First-principles data

ScZr<sub>2</sub>Ga<sub>6</sub> (space group P6/mmm, hexagonal) was studied in HSE, where its computed band gap equals 0.00 eV.

MgB<sub>2</sub>GeO<sub>6</sub> (space group R-3, rhombohedral) (+3% equibiaxial strain in (11-20)) was studied in HISS+SOC, where its computed band gap equals 7.37 eV.

ScAgSeTe (space group R-3m, rhombohedral) (at the lattice parameters of YAgSeTe) was studied in HSE, where its computed band gap equals 1.70 eV.

Within HSEsol, Sc2HfCo3 (space group P4/mmm) is found to have a computed band gap of 0.00 eV.

Cu<sub>2</sub>InScO<sub>4</sub> (space group P2/m, monoclinic) was studied in DD-PBE0, where its computed band gap equals 2.97 eV.

Experiment gives unstrained NbAs2 (C2/m) a band gap of 0 eV (a metal, no gap). NbAs<sub>2</sub> (space group C2/m, monoclinic) (+3% equibiaxial strain in (100)) was studied in r²SCAN, where its computed band gap equals 0.00 eV.

Within HSEsol, B<sub>3</sub>AlAsSb<sub>3</sub> (space group R3m, rhombohedral) (at the lattice parameters of B<sub>3</sub>AlPSb<sub>3</sub>) is found to have a computed band gap of 0.00 eV.

Within B3LYP, ZnAlAsSe (space group R3m) (-1% biaxial strain in the (0001) plane) is found to have a computed band gap of 2.82 eV.